B2 MnPd, -1.2% (001) biaxial strain / r2SCAN (remark: not the ground state) / calculated electronic band gap: 0.00 eV; vs experiment: unstrained MnPd (P4/mmm): band gap 0 eV (metallic, no gap)
Rb₂NiCl₅ (I4mm) / HISS / K0: 12 GPa
cubic GeTe (Fm-3m), 8 GPa / r2SCAN / a-axis length: 5.739 Å / D_calc: 7.036 g/cm^3 / avg. NN distance rNN: 2.869 Å / distance from germanium to the closest atom in its first coordination shell: 2.869 Å / longest Ge–neighbour distance in the first coordination sphere: 2.869 Å / relative volume change: -11.47 %; vs experiment: GeTe (halite, Fm-3m) at ambient pressure: density 6.14 g/cm³; GeTe (β, rock-salt, Fm-3m) at ambient pressure: a = 6.01 Å (high-temperature phase, stable above 630-700 K)
C₂Cl₃N (Cmc2₁), 3 GPa / HSE06+D3 / a-axis length: 6.776 Å / b-axis length: 6.707 Å / c-axis length: 9.500 Å / D_calc: 2.221 g/cm^3 / avg. NN distance rNN: 1.504 Å / average Cl-site bond length (first coordination sphere): 1.753 Å
PtPdCu₃ (Imm2) / EAM (force field) (remark: without LO-TO splitting) / ω_max(Γ): 245 1/cm
Mn₄Fe₂GeSi (P-4m2) / TM (remark: doubtful) / net spin moment: 0.50 μB/atom
Ta₅Bi (Cmmm), cell parameters taken from Zr₅Bi / HSE06 / D(E) averaged from about 0.2 eV below to about 0.2 eV above EF: 0.814 states/eV per atom
Cd₆S₅Se (R3m) / PBEsol / calculated electronic band gap: 0.65 eV
YScSb (P4/nmm) / PBEsol / lowest optical phonon frequency at Γ (imaginary shown as negative): 83.59 1/cm
Ti₅CuNi₂ (P4/mmm) / BEEF-vdW / D(E) averaged from about 0.4 eV below to about 0.4 eV above EF: 1.554 states/eV per atom
Mg₂GeO₄ (I4/mmm) / rigid-ion Morse (force field) / volume: 10.4 Å^3/atom; vs experiment: Mg2GeO4 (Fd-3m): volume 10.01 Å³/atom (diffraction)
C₈H₁₂O₄ (P-1), 8 GPa / LDA / electron band mass: 2.60 m_e
Pb₂CdSSe₂ (I4mm), under biaxial strain of +1.6% in the (001) plane, other dimensions fixed / r2SCAN / calculated electronic band gap: 0.36 eV
cubic perovskite PbHfO₃ / PBEsol / energy at which optical absorption first reaches 10 per micrometre: 3.175 eV / power reflection coefficient at 589 nm: 23.17 % / refractive index at 589 nm: 2.856 / 589 nm extinction coefficient: 0.000 / refractive index at 193 nm: 2.184 / 193 nm extinction coefficient: 2.293
GaB3N2P2, sheet, +2% uniaxial strain in its plane, at right angles to a shortest lattice vector / PBEsol / strain energy Es: 4.628 meV/atom / uniaxial stress (tension positive): 3.703 N/m
MoAu5 (P-62m) / PBEsol / D(E) averaged from about 0.2 eV below to about 0.2 eV above EF: 0.514 states/eV per atom / degree of spin polarisation around EF: 15.90 % / isotropic shear modulus μ (Hill approximation): 54.16 GPa / VRH Young's modulus: 148.5 GPa / C11: 294.6 GPa / C12: 166.7 GPa
CsRbNa₄As₂ (Pmm2) / PBEsol / isotropic shear modulus μ (Hill approximation): 8.06 GPa / VRH Young's modulus: 20.48 GPa / Voigt-Reuss-Hill Poisson ratio ν_VRH: 0.270 / longitudinal sound velocity vl (polycrystalline): 2.943 km s⁻¹ / transverse elastic wave velocity in the polycrystal: 1.652 km s⁻¹ / Debye temperature from elastic wave velocities: 171.8 K
Y₄Rh₃Pt (P4/mmm) / r2SCAN / D(E) averaged from about 0.2 eV below to about 0.2 eV above EF: 0.495 states/eV per atom
orthorhombic GeS (Pnma), +1.8% shear strain between [100] and [010] / vdW-DF2 / strain energy Es: 0.145 meV/atom / stress in shear: 0.116 GPa
Ag₃Cu₅ (P2/m), +1.5% (001) biaxial strain / r2SCAN (remark: doubtful: the k-mesh, or the interpolation on it, may be too coarse) / D(E) averaged from about 0.2 eV below to about 0.2 eV above EF: 0.284 states/eV per atom
Pb₂GeSiP₄ (I-4) / LDA / D(E) averaged from about 0.2 eV below to about 0.2 eV above EF: 0.028 states/eV per atom
ZnCdGe2As4 (P1) / PBEsol / volume: 23.6 Å^3/atom
Ca3HgO (Pm-3m), on the lattice of Ca3ZnO / PBEsol / K0: 58 GPa
TiTeSe2 (Pm) / HSE06+D3(BJ) (remark: doubtful: the average over energy may be far from the value at the Fermi level itself, and can even change the other way) / D(E) averaged from about 0.2 eV below to about 0.2 eV above EF: 0.097 states/eV per atom